Simulation summary

* aluminum monotelluride (R3m), P = 6 GPa: B3LYP computed min. direct gap 3.393 eV
* silicon carbide (Imm2): HSE computed min. direct gap 1.141 eV; vs lab value: SiC (3C, F-43m): smallest direct gap 6.0 eV (298 K)
* Ag$_{2}$BaSe$_{2}$ (I4$_{1}$/amd): HSE computed min. direct gap 2.856 eV
* SnMgPb$_{2}$Se$_{4}$ (P2/m): HSE computed min. direct gap 0.190 eV
* RbTaSCl4 (C2), +2% biaxial strain in the (010) plane, other dimensions held: TASK computed min. direct gap 3.403 eV
* germanium monoxide (P2$_{1}$3): LDA computed min. direct gap 2.672 eV
* rock-salt ZnO (Fm-3m), -0.75% uniaxial strain along [001]: DD-RSH-CAM computed min. direct gap 4.614 eV; vs lab value: unstrained ZnO (wurtzite, P63mc): band gap 3.37 eV (bulk)
* ordered In$_{0.8}$Ga$_{0.2}$P$_{0.8}$Sb$_{0.2}$ (Imm2), P = 4.5 GPa: GW (G0W0@r2SCAN) computed min. direct gap 1.157 eV
* Hf3Si3N8 (R-3m): r²SCAN computed min. direct gap 2.314 eV
* LiAlI4 (I-4): mBJ computed min. direct gap 4.528 eV
* gallium nitride (P4$_{2}$/mnm): GGA-PBEsol computed min. direct gap 1.895 eV; vs lab value: GaN (2H, P63mc): band gap 3.4 eV
* magnesium cyanamide (R$\bar{3}$m), -2.4% axial strain in the [11$\bar{2}$0] direction: GLLB-SC computed min. direct gap 7.156 eV
* ordered Ti$_{0.25}$Hf$_{0.75}$S$_{1.25}$Se$_{0.75}$ (P3m1): rVV10 (remark: doubtful: the gap is so narrow that the bands may be crossed or inverted) computed min. direct gap 0.147 eV
* KBaSb (P4/nmm): r2SCAN0 computed min. direct gap 2.257 eV, median of the optical transition energies 4.456 eV
* ordered Cd$_{0.5}$Hg$_{0.5}$S (P$\bar{4}$m2): r2SCAN-L computed min. direct gap 0.406 eV
* α-carbon tetrafluoride: BEEF-vdW computed min. direct gap 9.153 eV
* silver thiophosphate (Pmn2$_{1}$): HSEsol computed min. direct gap 2.112 eV; vs lab value: band gap 2.43 eV (powder, diffuse reflectance)
* Ta$_{2}$ScLaO$_{8}$ (C2), -3% biaxial strain parallel to (100), zero out-of-plane strain: GW (G0W0@HSE06) computed min. direct gap 6.065 eV
* In3CuCl4 (I-42m): SOGGA11-X computed min. direct gap 4.279 eV
* ordered In$_{0.75}$Al$_{0.25}$P (R3m), [11$\bar{2}$0]–[0001] shear strain: +2.25%: GGA-PBEsol computed min. direct gap 0.970 eV; vs lab value: In0.75Al0.25P (alloy, P63mc): band gap 2.05 eV (nanostructure, 300 K, cathodoluminescence)
* SnCaTe$_{2}$ (R$\bar{3}$m), with the lattice vectors of SrSnTe$_{2}$: DD-r2SCANH computed min. direct gap 1.742 eV
* Mg$_{4}$RbSb$_{3}$ (P4/mmm), P = 2 GPa: WC computed min. direct gap 0.883 eV
* potassium telluride (Fm$\bar{3}$m), +4.5% axial strain in the [001] direction: GGA-PBEsol computed min. direct gap 2.132 eV
* Li$_{4}$BaAs$_{2}$ (R$\bar{3}$m): HSE computed min. direct gap 1.800 eV, orientationally averaged effective hole mass (harmonic average) 0.392 mₑ